First-principles data

CoIr3Ga4 in Im-3m by PBEsol+DMFT => largest lasting moment of a d shell in the paramagnet 0.404 μB, largest instantaneous moment of a d shell 1.434 μB, mass enhancement of the quasiparticles 1.378
CoB in Pnma by PBEsol+DMFT => largest lasting moment of a d shell in the paramagnet 0.077 μB, largest instantaneous moment of a d shell 1.404 μB, mass enhancement of the quasiparticles 1.285
CH3Cl3Sn in Pnma, at 2 GPa by DFT (LDA) => computed smallest direct gap 3.415 eV
U2NiZnSn2 in P-6m2 by SOGGA11 => density of states within about 0.2 eV of the Fermi level 1.731 states/eV per atom, largest spin moment on one atom 0.000 μB
FeInO4 in I41md, lattice parameters set to FeAlO4 values by DFT-PBEsol => magnetic moment 0.0 μB per atom
V4W in I4/m by DFT-HSE06 => computed band gap 0.0 eV
LaScAl2O6 in P-3m1, +1.5% axial strain in the [11-20] direction by QSGW => computed band gap 6.6 eV
Cr3CP in Cmcm, ferromagnetic order by rev-vdW-DF2 => magnetic moment 0.1 μB per atom
cinnabar (HgS) in P3221, +0.75% biaxial strain in the (11-20) plane by HSE06+D3 => lattice constant c 9.691 Å, density 7.512 g/cm³, mean distance to the nearest neighbour 2.365 Å, shortest distance from Hg to its first shell of neighbours 2.364 Å, longest distance from Hg to its first shell of neighbours 2.365 Å, strain normal to the (11-20) plane -0.330 %; vs measured: unstrained HgS (cinnabar, P3121): a = 4.15, c = 9.51 Å, density 8.1 g/cm³
Fe5Co2Pt2Ni in P4mm by SevenNet-l3i5 (machine-learned potential) => elastic constant C44 78.05 GPa, Poisson's ratio (Hill average) 0.269, longitudinal speed of sound in a polycrystal 3.639 km/s, transverse speed of sound in a polycrystal 2.046 km/s, elastic Debye temperature 293.9 K
K2CrCl2Br2 in I4/mmm by DFT-r2SCAN => density 2.995 g/cm³, mean distance to the nearest neighbour 2.759 Å, lattice constant a 4.957 Å, lattice constant c 16.29 Å, mean distance from the Cr site to its 6 nearest neighbours 2.530 Å
LaYAl2O6 in P4/mmm by GW (G0W0 from HSE06) => computed smallest direct gap 5.718 eV
C12H12Cl4N2Pt in P-1 by r²SCAN+D3(BJ) (remark: doubtful) => hole mass (harmonic mean over directions) 3.670 m_e
MnCr2SnO6 in R3 by SCAN0 => magnetic moment 0.1 μB per atom
Cs3CrO8 in I-42m by BLYP => computed band gap 2.0 eV
orthorhombic lead chloride by DFT-PBEsol => lattice constant a 7.546 Å, lattice constant b 4.486 Å, lattice constant c 9.075 Å, density 6.013 g/cm³, mean distance to the nearest neighbour 2.848 Å; vs measured: a = 7.608, b = 4.525, c = 9.03 Å (diffraction, on the paper's own axes), density 5.85 g/cm³ (specific gravity)
C6H11AuCl2S3 in P212121, -1% axial strain in the [001] direction by HSE06+D3 => volume 13 Å³ per atom; vs measured: unstrained C6H11AuCl2S3 (P212121): volume 12.50 Å³/atom (173 K, diffraction)
V4Zr in I4/m by DFT (LDA) => density of states within about 0.2 eV of the Fermi level 1.614 states/eV per atom
Hf2TiGe in Cmcm by DFT-r2SCAN => volume 18 Å³ per atom
Mg2NiO3 in P-3m1 by SevenNet-l3i5 (machine-learned potential) => volume 9 Å³ per atom
Pt7NiGe4 in C2/m, lattice parameters set to Co7NiGe4 values by DFT-r2SCAN => density of states within about 0.4 eV of the Fermi level 0.416 states/eV per atom
FePtNi14 in Amm2, -2.25% biaxial (100) strain at constant perpendicular cell length by DFT-PBEsol => computed band gap 0.0 eV
SnGeSeTe in Pm, ε_biax = +3% in the (001) plane by DFT-HSE06 => computed band gap 1.2 eV
TiRu2Ni in I-4m2 by SevenNet-0 (machine-learned potential) (remark: without LO-TO splitting) => highest zone-center phonon 207 cm⁻¹